AsSe2 (space group C2/m)
functional: rVV10
cell volume per atom: 26 A^3/atom

Y2Sc2GeBiTe2 (space group P2/m)
functional: BEEF-vdW
cell volume per atom: 28 A^3/atom

GaAlS2Se (space group Cmc2_1)
functional: HSE06+D3
cell volume per atom: 21 A^3/atom

Rb2AsOF5 (space group I4mm)
functional: HSE06 hybrid DFT
cell volume per atom: 18 A^3/atom

CaO3 (space group Aea2)
functional: r2SCAN meta-GGA
cell volume per atom: 12 A^3/atom

PbAtI (space group Cm)
functional: rVV10
cell volume per atom: 44 A^3/atom

ordered PtS1.5Se0.5 (space group Cm)
functional: r²SCAN+D3(BJ)
cell volume per atom: 19 A^3/atom

WNbSi2P2 (space group P4mm)
functional: r2SCAN meta-GGA
cell volume per atom: 15 A^3/atom

CsZnCd3PAs2 (space group Fmmm)
functional: N12
cell volume per atom: 25 A^3/atom

Ta2NbMoCo2 (space group Fmm2)
functional: r2SCAN meta-GGA
cell volume per atom: 15 A^3/atom

Ca6HfSe6S2 (space group I4/mmm)
functional: HSE06 hybrid DFT
cell volume per atom: 27 A^3/atom

Nb3Se12I (space group P4/mnc)
functional: r2SCAN meta-GGA
cell volume per atom: 29 A^3/atom
measured: volume = 26.91 Å³/atom (diffraction)

Ag3AuSe2 (space group R32)
functional: DFT (PBEsol)
cell volume per atom: 21 A^3/atom
measured: Ag3AuSe2 (I4132): volume = 20.62 Å³/atom (diffraction)

V4CrMn (space group P4/mmm)
functional: DFT (PBEsol)
cell volume per atom: 12 A^3/atom

Ti5Mn4Fe (space group P4/mmm)
functional: PET-OMat-S (machine-learned potential)
cell volume per atom: 13 A^3/atom

Y2Mn2ReNiSi4 (space group I-4)
functional: HSE06 hybrid DFT
cell volume per atom: 17 A^3/atom

Zr2Se3 (space group R-3)
functional: DFT (PBEsol)
cell volume per atom: 23 A^3/atom

Ir2NiO6 (space group P4_2/mnm)
functional: DFT (PBEsol)
cell volume per atom: 10 A^3/atom

Mg3Pd (space group P6_3/mmc)
functional: EAM (force field)
cell volume per atom: 22 A^3/atom
measured: Mg3Pd (P63cm): volume = 19.39 Å³/atom (293 K, diffraction)

Ti5Ni7 (space group P-3m1)
functional: PET-OMat-S (machine-learned potential)
cell volume per atom: 13 A^3/atom

CaZnGe2N4 (space group I-4)
functional: HSE06 hybrid DFT
cell volume per atom: 12 A^3/atom

beta′-TiCu4
functional: r2SCAN meta-GGA
cell volume per atom: 12 A^3/atom

chalcopyrite CdSnSb2
functional: WC
cell volume per atom: 35 A^3/atom

Au5Ag2Cu (space group I4/mmm)
functional: PET-OMAD-S (machine-learned potential)
cell volume per atom: 16 A^3/atom